- K₂TeS₂ in Cmc2₁: HSE06 (remark: without LO-TO splitting) highest optical phonon frequency at Γ 357 cm^-1
- Y3AuAg2 in P-3m1: LDA DOS within ~0.2 eV of EF 0.680 states/eV per atom
- RbNaCa₂AsSb in P4mm: PBEsol hole effective mass mh* harmonically averaged over directions 0.933 m_e
- LaNi₂Si in R3̄m: HISS DOS within ~0.2 eV of EF 0.440 states/eV per atom, average Fermi velocity 5.933 10⁵ m/s
- Cd₅MgS₄Se₂ in Pmm2: LDA formation enthalpy -0.75 eV/atom
- PbSnSSe in P21/m: LDA (remark: doubtful: it includes the strain energy of another functional's geometry) formation enthalpy -0.49 eV/atom
- barium zincate in P3₁21: optB86b-vdW formation enthalpy -2.25 eV/atom
- Mg₂La₂Ag₃AuIn₂ in C2: SevenNet-0 (machine-learned potential) bulk modulus B 57 GPa
- In₄BSb₅ in R3m: HSE06 formation enthalpy 0.08 eV/atom
- Ga₃P₂As in P3m1, +3% biaxial strain in the (0001) plane: r2SCAN0 computed band gap Eg 2.35 eV
- Na₄OBrI in I4mm: HSE06 computed band gap Eg 3.54 eV
- ordered NaBr₀.₇₅I₀.₂₅ in Pm3̄m: PBE0 average volume per atom 28.8 Å^3/atom
- Ta₂GaC MAX phase: HSE06 computed band gap Eg 0.00 eV
- CuTi₂As₃ in P4̄m2: r2SCAN wavenumber of the lowest-lying optical phonon at the Brillouin zone centre (negative if imaginary) 81.31 cm^-1
- LaPtPb₃ in I4mm: HSE06 DOS within ~0.2 eV of EF 0.289 states/eV per atom
- BaGeAs₂O₈ in C2/m, +1% biaxial strain in the (001) plane, other dimensions held: HSE06 computed smallest valence-to-conduction band gap at the same k-point 5.149 eV, E_strained − E_unstrained 1.904 meV per atom, mean in-plane stress σ∥ (positive = tensile) 2.115 GPa
- SrCaCdS₃ in C2/c, on the lattice of SrCaMgS3: r2SCAN (remark: without LO-TO splitting) highest optical phonon frequency at Γ 301 cm^-1
- YMn₂Ga₂C in P4/mmm: MACE-MPA-0 (machine-learned potential) formation enthalpy -0.42 eV/atom
- ZrO2 in P42/nmc, at 15 GPa: PBEsol bulk modulus B 266 GPa; vs measured: ZrO2 (phase not stated) at ambient pressure: bulk modulus 212 GPa
- CuSn in P6/mmm: PBEsol DOS within ~0.2 eV of EF 0.395 states/eV per atom
- Ti₂NiPtGe₂ in P4̄m2: HSE06 (remark: doubtful: it includes the strain energy of another functional's geometry) ΔE_mix vs. F4̄3m TiPtGe and F4̄3m TiNiGe 24.32 meV per atom
- ordered IrIn₀.₅Ga₀.₅ in P4/mmm: MACE-MPA-0 (machine-learned potential) formation enthalpy -0.24 eV/atom
- Ca₂Li₂SeTeF₂ in P4mm: vdW-DF hole effective mass mh* harmonically averaged over directions 0.660 m_e
- WV₂ in I4₁/amd: WC DOS within ~0.4 eV of EF 0.674 states/eV per atom
- strontium thioaluminate in I422: PET-MAD-S 1.6 (machine-learned potential) (remark: without LO-TO splitting) highest optical phonon frequency at Γ 519 cm^-1
- Al₅GaSn in P4/mmm: r2SCAN average volume per atom 18.9 Å^3/atom
- LaCuAl2Ga in I4mm, +3% biaxial strain in the (001) plane: PBEsol+D3(BJ) computed band gap Eg 0.00 eV
- RuNi₂Cu in P6̄m2: MACE-MPA-0 (machine-learned potential) formation enthalpy 0.11 eV/atom
- PdCu₄Sn in F4̄3m: HSE06 wavenumber of the lowest-lying optical phonon at the Brillouin zone centre (negative if imaginary) 50.72 cm^-1
- ordered InSb₀.₅As₀.₅ in P4/mmm: HSE06 computed band gap Eg 0.00 eV; vs measured: InSb0.5As0.5 (alloy, zinc blende, F-43m): band gap 0.11 eV (film, 5 K, magneto-infrared transmission)
- Ba₂Zn₂Al in C2/m: r2SCAN+SOC average volume per atom 30.3 Å^3/atom
- mercurous nitrite in P2₁/c: HSE06+D3(BJ) (remark: doubtful: it relaxed to a cell whose proportions differ from the given one's by over 8%) computed smallest valence-to-conduction band gap at the same k-point 3.532 eV